Calculated properties

Li4GeO3(O2) (Pm, #6), metal: Li, role: anode by DFT-r2SCAN => V_avg (vs. Li, lower cutoff 0.05 V) 1.24 V, Li storage capacity down to 0.05 V 1449 mAh/g, volume expansion on discharge to 0.05 V vs. Li metal 134 %
defect chalcopyrite mercury thiogallate (I-4, #82) by DFT-r2SCAN => ΔHf -0.68 eV atom⁻¹
cobalt phosphosulfide (P21/c, #14) by DFT-r2SCAN => D_calc 5.13 g/cc, energy relative to competing phases 176 meV atom⁻¹, cohesive energy per atom 4.12 eV atom⁻¹, D(EF) 0.07 per eV per atom [measured: CoPS (pyrite-type derivative, tetragonal): density = 5.08 g/cm³ (298 K, X-ray density)]
Tl2BaO4 (Pnma, #62) by DFT-r2SCAN => mean atomic volume 15.5 Å³ per atom
NaAg3Se2 (C2/m) by DFT-HSE06 => calculated electronic band gap 0.51 eV
MnGe2 (I4/mcm, #140) by DFT-r2SCAN => D_calc 7.29 g/cc, energy relative to competing phases 172 meV atom⁻¹, cohesive energy per atom 3.59 eV atom⁻¹, D(EF) 0.46 per eV per atom
TiWRu8 (Amm2), no spin by DFT-r2SCAN => modulus of elasticity in shear 126 GPa, elastic modulus 332 GPa
(SBrF2)(BF4) (P21/m, #11) by r2SCAN+D4 => net spin moment 0.00 μ_B/atom
Cu2MnTe2 (R-3m, #166), transition: Néel by r2SCAN+rVV10 fit to orders => Curie-Weiss temperature from energy mapping -1954 K
Li2ScInBr6 (P21) by r2SCAN+rVV10 => D_calc 3.94 g/cc, energy relative to competing phases 40 meV atom⁻¹, cohesive energy per atom 3.48 eV atom⁻¹
Rb2Mn6Se7 (C2/m, #12) by DFT-PBE => ΔHf -0.69 eV atom⁻¹
Mg3WN4 (Pmn21, #31) by DFT-HSE06 => calculated electronic band gap 4.83 eV
Ba6O5(OH)2 (P1, #1) by DFT-r2SCAN => mean atomic volume 18.5 Å³ per atom
CuNi(BO3)F (Pc, #7) by r2SCAN+U => mean atomic volume 9.6 Å³ per atom
Gd2MgSeS3 (R-3m, #166) by DFT-r2SCAN => ΔHf -2.08 eV atom⁻¹
Ba2La2Mn4O11 (Pmmm, #47) by r2SCAN+U => D_calc 6.45 g/cc, energy relative to competing phases 10 meV atom⁻¹, D(EF) 0.01 per eV per atom
RbNb3O2N4 (C2/m, #12) by r2SCAN+rVV10 => D_calc 4.93 g/cc, energy relative to competing phases 35 meV atom⁻¹, cohesive energy per atom 6.24 eV atom⁻¹
BaSiB2O6 (P1, #1) by G0W0 with the Bethe-Salpeter equation (from r2SCAN) => lowest zero-momentum exciton energy EX (G0W0/BSE) 8.16 eV, calculated electron–hole binding energy counted in the optical gap E_opt 0.89 eV
FeONBr3 (Cc, #9) by DFT-r2SCAN => calculated minimum direct band gap 0.79 eV
Zr3Cd (Pm-3m, #221) by DFT-r2SCAN => D_calc 7.27 g/cc, energy relative to competing phases 18 meV atom⁻¹, cohesive energy per atom 4.61 eV atom⁻¹, D(EF) 0.74 per eV per atom
manganese(II) carbonate (R3, #146) by r2SCAN+U => D_calc 3.65 g/cc, energy relative to competing phases 23 meV atom⁻¹ [measured: MnCO3 (hexagonal, R-3c): density = 3.7 g/cm³ (298 K)]
KLaAlF7 (P21) by r2SCANh => calculated minimum direct band gap 8.87 eV, D_calc 4.09 g/cc, energy relative to competing phases 22 meV atom⁻¹
KLiCrO4 (P63, #173) by DFT-r2SCAN => mean atomic volume 15.4 Å³ per atom [measured: KLiCrO4 (Pna21): volume = 15.01 Å³/atom (diffraction)]
YIn3Cl6 (P21, #4), gap: G0W0, wavelength: 589, thickness: 500 by r2SCAN+rVV10 with independent particles and G0W0's gap, where absorption reaches 1 per μm => absorption onset (α = 1 μm⁻¹) 4.73 eV